DFT-HSE06 predicts that CdAu$_{2}$I$_{4}$ (space group I4$_{1}$/a) has a computed minimum direct band gap of 2.75 eV.
DFT-HSE06 predicts that PbBrCl$_{3}$ (space group I4mm) has a computed minimum direct band gap of 1.25 eV.
DFT-HSE06 predicts that Th$_{2}$O$_{2}$NF (space group R3m) has a computed minimum direct band gap of 4.54 eV, a D$_{calc}$ of 9.82 g/cc and a signed distance to the hull of all other phases (positive above) of 35 meV atom⁻¹.
DFT-HSE06 predicts that Rb$_{4}$H$_{3}$Cl (space group Im$\bar{3}$m) has a computed minimum direct band gap of 3.88 eV.
DFT-HSE06 predicts that PbCl2 (space group Fm-3m) has a computed minimum direct band gap of 5.07 eV and a computed band gap in the presence of spin-orbit coupling of 3.58 eV. Experiment gives PbCl2 (Pnma) a band gap of 4.86 eV (probably a direct gap, at an unstated temperature, from optical spectra, on microcrystals embedded in NaCl).
DFT-HSE06 gives Tl$_{3}$ErBr$_{6}$ (space group C2) (remark: 4f levels left out) a computed minimum direct band gap of 3.91 eV.
r2SCAN+rVV10 predicts that LaInI (space group R$\bar{3}$m) has a computed minimum direct band gap of 0.89 eV.
DFT-HSE06 predicts that BaPbHf2O6 (space group R3) has a computed minimum direct band gap of 5.16 eV.
DFT-HSE06 gives Tl$_{2}$HgSnS$_{4}$ (space group I$\bar{4}$2m) a computed minimum direct band gap of 1.50 eV.
DFT-r2SCAN predicts that Ca2MgH6 (space group P-3m1) has a computed minimum direct band gap of 3.07 eV.
HSE06+D3 gives AlSiAsSe (space group P$\bar{3}$m1) a computed minimum direct band gap of 2.32 eV, a D$_{calc}$ of 3.84 g/cc and a signed distance to the hull of all other phases (positive above) of 100 meV atom⁻¹.
DFT-HSE06 gives defect chalcopyrite HgIn2Te4 (space group I-4) a computed minimum direct band gap of 1.30 eV. Measurements on it find a band gap of 0.86 eV (defect chalcopyrite (uncertain), 298 K).
r2SCAN+rVV10 gives Zn2(AsO4)(OH) (space group Pnnm) a computed minimum direct band gap of 2.85 eV.
DFT-HSE06 predicts that LiGaSnS$_{4}$ (space group I$\bar{4}$) has a computed minimum direct band gap of 3.40 eV.
DFT-HSE06 gives Zn$_{3}$Be$_{2}$Te$_{5}$ (space group C2) a computed minimum direct band gap of 3.01 eV, a D$_{calc}$ of 5.42 g/cc and a signed distance to the hull of all other phases (positive above) of 12 meV atom⁻¹. In the lab, Zn3Be2Te5 (alloy, F-43m) shows a smallest direct gap of 2.97 eV (film, doped, 295 K, optical absorption edge).
DFT-HSE06 predicts that PbHfO4 (space group Pc) has a computed minimum direct band gap of 2.85 eV.